Calculated properties

At the GGA-PBE level, kalininite (Cr2ZnS4) shows a calculated energy band gap of 0.25 eV. According to PW91, YLaO3 (P3m1) (+2.4% biaxial strain in the (0001) plane) has a calculated energy band gap of 3.90 eV. According to GGA-PBEsol, Mo2NbTi (Imm2) (+2.4% biaxial strain in the (001) plane, other dimensions held) has a calculated energy band gap of 0.00 eV. According to GGA-PBE, Co2MoVP4 (P-6m2) (+3% uniaxial strain along [0001], other dimensions held) has a calculated energy band gap of 0.00 eV. At the HSE06@PBE level, cubic perovskite NbKO3 (at 6 GPa) shows a calculated energy band gap of 3.48 eV. According to LAK, Sn2Ag3Au3 (P-6m2) has a calculated energy band gap of 0.00 eV. At the vdW-DF2 level, In5Cl9 (R-3c) (at 3 GPa) shows a calculated energy band gap of 2.39 eV. At the PBE0 level, ordered Si0.5Ge0.5 (R3m) (+1% biaxial strain in the (0001) plane, other dimensions held) (remark: doubtful: the k-points may have missed a band edge, or a crossing of bands) shows a calculated energy band gap of 1.67 eV. When Si0.5Ge0.5 (alloy, amorphous) is measured, the optical gap is 1.45 eV (film, hydrogenated a-Si,Ge:H, about 50 at.% Ge, glow discharge, Tauc plot). According to GGA-PBE, HfNbC2 (Pmmm) has a calculated energy band gap of 0.00 eV. According to LAK, GaInO3 (C2/m) has a calculated energy band gap of 2.38 eV. In the lab, GaInO3 (C2/m) shows a band gap of 3.3 eV (β-Ga2O3 type, approximate). At the HSE06@PBE level, Zn3CdSO3 (Pm) (+1.5% biaxial strain in the (001) plane, other dimensions held) shows a calculated energy band gap of 1.45 eV. At the PBE0@PBE level, ordered Cd0.5Zn0.5S0.25Te0.75 (Cm) shows a calculated energy band gap of 2.02 eV. According to PBEsol+U, VInO4 (Cmmm) has a calculated energy band gap of 0.89 eV. At the GGA-PBE level, YGaInN3 (P3m1) shows a calculated energy band gap of 1.22 eV. At the GW (G0W0@PBE) level, ordered PbZr0.5Ti0.5O3 (P4mm) shows a calculated energy band gap of 3.56 eV. At the HSE level, Si3P4 (P63) shows a calculated energy band gap of 0.87 eV. At the GGA-PBEsol level, ordered Ge0.625Si0.375 (P3m1) (+1.6% uniaxial strain along [1-100], other dimensions held) (remark: doubtful: the gap is so narrow that the bands may be crossed or inverted) shows a calculated energy band gap of 0.11 eV. According to B3LYP, Al2NP (P3m1) has a calculated energy band gap of 0.78 eV. At the GGA-PBEsol level, Pt2Cu3Al5 (P4/mmm) shows a calculated energy band gap of 0.00 eV. At the LDA level, Ti2HfGeO8 (P2/m) shows a calculated energy band gap of 1.56 eV. According to LDA, PbSi4C7 (P-6) (remark: doubtful: the gap is so narrow that the bands may be crossed or inverted) has a calculated energy band gap of 0.13 eV. At the PBE0@PBE level, ordered Ge0.75Si0.25 (R3m) (-2.25% biaxial strain in the (0001) plane) shows a calculated energy band gap of 1.34 eV. According to rev-vdW-DF2, GeSb2Te4 (R3m) (+3% uniaxial strain along [1-100]) has a calculated energy band gap of 0.00 eV. At the LDA level, ordered GaTe0.5Se0.5 (P3m1) (at 2 GPa) shows a calculated energy band gap of 0.27 eV. Measurements on GaTe0.5Se0.5 (alloy, monoclinic, C2/m) find a band gap of 1.8 eV (nanostructure, photoluminescence). At the HSE06@PBE level, quartz (SiO2) (P3_121) (-1.2% biaxial strain in the (0001) plane) shows a calculated energy band gap of 7.74 eV. In experiments on unstrained SiO2 (quartz, P3121), the band gap is 9.0 eV (approximate). At the HSEsol level, TiSnPb2O6 (P4mm) shows a calculated energy band gap of 3.24 eV. At the HSE06@PBE level, Ga6Al2NP7 (Pm) (-0.8% biaxial strain in the (100) plane) shows a calculated energy band gap of 1.44 eV. According to r²SCAN, VLiCl4 (I4_1md) has a calculated energy band gap of 0.53 eV. According to HSE06@PBE, ordered Ba0.5Ca0.5ZrO3 (I-42m) (on the lattice of SrCaZr2O6) has a calculated energy band gap of 5.67 eV. At the vdW-DF-C09 level, ordered TaAs0.5P0.5 (Imm2) (-3% biaxial strain in the (001) plane, other dimensions held) shows a calculated energy band gap of 0.00 eV. According to PBE+D3(BJ), SnVS4 (P3m1) (-2.25% biaxial strain in the (0001) plane) has a calculated energy band gap of 0.00 eV. According to r²SCAN, ZnRu2Sr6O12 (C2/m) (at 9 GPa) has a calculated energy band gap of 0.00 eV.